Computed values

## ilmenite-type MgGeO3 (R-3), at 4 GPa
PBEsol results
cell parameter a: 4.932 Å
lattice parameter c: 13.63 Å
crystallographic density D$_x$: 5.030 g cm⁻³
nearest-neighbor distance averaged over all atoms: 1.890 Å
minimum distance from Ge to its nearest neighbors: 1.862 Å
d$_{max}$ from Ge to its first coordination shell: 1.951 Å
observed: MgGeO3 (R-3) at ambient pressure: a = 4.937, c = 13.741 Å (298 K, X-ray powder diffraction); MgGeO3 (ilmenite, R-3) at ambient pressure: density 4.97 g/cm³

## B$_2$NP (P3m1), (0001)-plane biaxial strain: +1.5%
PBEsol results
cell parameter a: 2.919 Å
lattice parameter c: 4.840 Å
crystallographic density D$_x$: 3.096 g cm⁻³
nearest-neighbor distance averaged over all atoms: 1.700 Å
minimum distance from P to its nearest neighbors: 1.860 Å
d$_{max}$ from P to its first coordination shell: 1.970 Å

## ScAg$_2$ (I4/mmm)
PBEsol results
remark: without LO-TO splitting
highest optical phonon frequency at Γ: 220 1/cm

## ordered Ga$_{0.5}$Al$_{0.5}$N (R$\bar{3}$m), +0.8% uniaxial strain parallel to [0001]
PBEsol results
computed lowest direct bandgap: 2.795 eV

## L12 Ni$_3$Ge
r²SCAN results
mean magnitude of the group velocity on the Fermi surface: 1.697 10⁵ m/s
ħω_p (directional average): 1.906 eV
directionally averaged resistivity–mean free path product: 23.80 10⁻¹⁶ Ω m²

## CaHgO$_2$ (R$\bar{3}$m)
WC results
computed lowest direct bandgap: 2.852 eV

## AlB2-type MgB2 (P6/mmm)
PBEsol results
bulk elastic modulus: 152 GPa
observed: bulk modulus 155 GPa (hexagonal MgB2 (AlB2 type), powder, 300 K, synchrotron x-ray diffraction in diamond anvil cell)

## triniobium aluminide (Nb$_3$Al) (Immm), in the Mo$_3$Al lattice
PBEsol results
computed E$_g$: 0.0 eV
observed: unstrained Nb3Al (phase not stated): band gap 0 eV (a metal, no gap)

## α-gallium nitride
HSE06@PBE results
computed E$_g$: 3.2 eV
observed: band gap 3.36 eV (300 K, direct)

## potassium fluoride (KF) (Fm$\bar{3}$m)
PBEsol results
remark: without LO-TO splitting
highest optical phonon frequency at Γ: 183 1/cm
observed: highest zone-centre phonon 185.8 cm⁻¹

## NbRu2Al (Fm-3m), at 3 GPa
r²SCAN results
average volume per atom: 15 Å³ per atom
observed: NbRu2Al (Fm-3m) at ambient pressure: volume 14.43 Å³/atom (diffraction)

## SrLa (P4/mmm)
LDA results
DOS near E$_F$ (about ±0.4 eV): 1.655 states/eV per atom

## NiAs-type PtSb (P6$_3$/mmc)
PBEsol results
elastic tensor component C$_{13}$: 100.5 GPa
elastic tensor component C$_{33}$: 269.8 GPa
elastic tensor component C$_{44}$: 28.42 GPa
ν$_H$: 0.386
longitudinal wave velocity of the polycrystalline aggregate: 3.852 km/s
isotropic aggregate V$_S$: 1.660 km/s

## In2AlSb3 (P3m1)
r²SCAN results
average volume per atom: 33 Å³ per atom

## Ti$_2$Mo (P$\bar{3}$m1)
PBEsol results
DOS near E$_F$ (about ±0.2 eV): 1.266 states/eV per atom
mean magnitude of the group velocity on the Fermi surface: 2.774 10⁵ m/s
ħω_p (directional average): 4.838 eV
ω$_p$ (basal plane): 3.908 eV
Drude plasma frequency for light polarized along c: 6.297 eV
directionally averaged resistivity–mean free path product: 8.014 10⁻¹⁶ Ω m²

## BAl$_3$As$_4$ (R3m)
PBEsol results
elastic tensor component C$_{33}$: 177.4 GPa
elastic tensor component C$_{44}$: 38.30 GPa
ν$_H$: 0.267
empirically predicted hardness H$_V$: 6.592 GPa
longitudinal wave velocity of the polycrystalline aggregate: 5.907 km/s
isotropic aggregate V$_S$: 3.330 km/s